Calculated properties

V3TaNb2C6 (space group P-6, #174) / PET-OMAD-S (machine-learned potential) / volume 11.0 A^3/atom
W2MoS6 (space group Cm) / PBE+D3(BJ) / volume 17.3 A^3/atom
Si7C (space group P-43m, #215) / PET-MAD-S 1.6 (machine-learned potential) / volume 17.2 A^3/atom
InGa5P3Sb2As (space group Pm, #6) / PBEsol / volume 24.0 A^3/atom
W3MoTe8 (space group Pm, #6) / PBE+D3(BJ) / volume 24.7 A^3/atom
LuYO3 (space group P2/m, #10) / SevenNet-l3i5 (machine-learned potential) / volume 13.3 A^3/atom
RhPt (space group R-3m, #166) / PBEsol / volume 14.3 A^3/atom
high-temperature clinoenstatite (MgSiO3) / PBE / volume 11.1 A^3/atom; vs expt.: MgSiO3 (Pbca): volume = 10.39 Å³/atom (diffraction)
CdHgSe2 (space group P-4m2, #115) / WC / volume 28.9 A^3/atom
NbVO5 (space group Pmn2_1, #31) / PBE / volume 13.5 A^3/atom
GaAl3As4 (space group Cc, #9) / GFN1-xTB (tight binding) / volume 22.2 A^3/atom
HfZrNb2W2 (space group Pmma, #51) / PBEsol / volume 18.7 A^3/atom